DFT-PBE run on CdInO4Sc [R3m], at 7.5 GPa finished: calculated minimum vertical band gap = 1.494 eV
HSE06+D3(BJ)-ATM run on 2H-CuGaO2 finished: calculated minimum vertical band gap = 3.494 eV [measured: CuGaO2 (Pna21): band gap 1.47 eV (powder, diffuse reflectance absorption edge)]